{"compound": "TaNi2Al", "space_group": "Fm-3m", "method": "DFT-PBEsol", "remark": "without LO-TO splitting", "highest-frequency Γ mode without LO–TO splitting [cm-1]": 303}
{"compound": "CoAu5", "space_group": "Cmmm", "method": "AM05", "remark": "not the ground state; doubtful: it relaxed to a cell whose proportions differ from the given one's by over 8%", "mean density of states in a window of roughly ±0.2 eV centred on EF [states/eV per atom]": 1.151, "DOS spin polarization near EF [%]": -75.33, "largest on-site spin moment [μB]": 1.772}
{"compound": "BeCdSSe", "space_group": "P3m1", "method": "DFT-PBEsol", "a-axis length [Å]": 3.798, "lattice parameter c [Å]": 6.580, "density [g/cm³]": 4.697, "mean nearest-neighbor separation [Å]": 2.284}
{"compound": "TiPtS3Se", "space_group": "P3m1", "system": "+1.6% biaxial strain in (0001), no Poisson relaxation", "method": "DFT (LDA)", "mean density of states in a window of roughly ±0.2 eV centred on EF [states/eV per atom]": 0.352, "energy relative to the unstrained structure [meV/atom]": 5.353, "average in-plane stress (tensile positive) [GPa]": 3.001}
{"compound": "V2Ru", "space_group": "P-3m1", "method": "r2SCAN-L", "mean density of states in a window of roughly ±0.2 eV centred on EF [states/eV per atom]": 0.569}
{"compound": "Na2In2OSe3", "space_group": "C2", "method": "DFT-r2SCAN", "mean radius of the first coordination shell around the indium site [Å]": 2.083}
{"compound": "ZrTaSeTe3", "space_group": "P3m1", "system": "+1% biaxial strain in (0001), no Poisson relaxation", "method": "r2SCAN+D3(BJ)", "remark": "without LO-TO splitting", "highest-frequency Γ mode without LO–TO splitting [cm-1]": 251}
{"compound": "BaCaZn2Sn2", "space_group": "P-3m1", "method": "BEEF-vdW", "mean density of states in a window of roughly ±0.2 eV centred on EF [states/eV per atom]": 0.185}
{"compound": "Ge2BiSbTe5", "space_group": "Cm", "method": "DFT-r2SCAN", "remark": "without LO-TO splitting", "highest-frequency Γ mode without LO–TO splitting [cm-1]": 168}
{"compound": "Zn7Al", "space_group": "Fm-3m", "method": "DFT-HSE06", "theoretical Eg [eV]": 0.00}
{"compound": "PtPdNi2Si2", "space_group": "P4mm", "method": "PET-OMat-S (machine-learned potential)", "elastic modulus C44 [GPa]": 63.04, "ν_VRH": 0.353, "isotropic aggregate VP [km s⁻¹]": 5.220, "polycrystalline transverse sound velocity [km s⁻¹]": 2.485, "θD from the mean sound velocity [K]": 355.2}
{"compound": "Ba3SrNb2O9", "space_group": "P-3m1", "method": "SevenNet-0+D3(BJ) (machine-learned potential)", "remark": "without LO-TO splitting", "highest-frequency Γ mode without LO–TO splitting [cm-1]": 802}
{"compound": "ScBrI2", "space_group": "C2/m", "method": "HSE06+D3", "lowest q = 0 optical phonon frequency ν_opt (minus sign if imaginary) [cm-1]": 25.69}
{"compound": "Ca6PtAg", "space_group": "Amm2", "method": "DFT-r2SCAN", "d_max from Ag to its first coordination shell [Å]": 3.347}
{"compound": "AuAlS2", "space_group": "R-3m", "method": "PBEsol+D3(BJ)", "theoretical minimum direct band gap [eV]": 2.012}
{"compound": "KCuC2", "space_group": "P42/mmc", "method": "r2SCAN+D4", "atomic volume [Å³ per atom]": 22.1, "observed": "volume 22.92 Å³/atom (diffraction)"}
{"compound": "YAu2Si2", "space_group": "I4/mmm", "system": "[110]–[001] shear strain: +4.5%", "method": "DFT-HSE06", "mean density of states in a window of roughly ±0.2 eV centred on EF [states/eV per atom]": 0.195, "energy relative to the unstrained structure [meV/atom]": 8.362, "shear stress [GPa]": 3.223}
{"compound": "SiGe", "space_group": "Imm2", "system": "-0.8% biaxial strain parallel to (001)", "method": "DFT-r2SCAN", "d_max from Ge to its first coordination shell [Å]": 2.475, "relative change in the (001) interplanar spacing [%]": 0.544}
{"compound": "ScZrRuIr", "space_group": "F-43m", "method": "PBEsol+DMFT", "largest lasting magnetic moment of any d shell in the paramagnetic regime [μB]": 0.029, "maximum instantaneous local moment of a d shell [μB]": 1.452, "quasi-particle mass in units of the bare band mass": 1.060}
{"compound": "Cd3ZnS4", "space_group": "R3m", "method": "BLYP", "remark": "doubtful: it includes the strain energy of another functional's geometry", "heat of formation [eV atom⁻¹]": -0.68}
{"compound": "Sc2Cu2C", "space_group": "R-3m", "method": "DFT-HSE06", "theoretical Eg [eV]": 0.00}
{"compound": "Cs2CdZnF6", "space_group": "Fm-3m", "method": "DFT-r2SCAN", "heat of formation [eV atom⁻¹]": -2.76}
{"compound": "NbVFe2Sb2", "space_group": "P-4m2", "method": "evGW0@r2SCAN", "theoretical Eg [eV]": 0.39}
{"compound": "TiCoNiAl", "space_group": "Pmmm", "method": "DFT-PBEsol", "remark": "without LO-TO splitting", "highest-frequency Γ mode without LO–TO splitting [cm-1]": 357}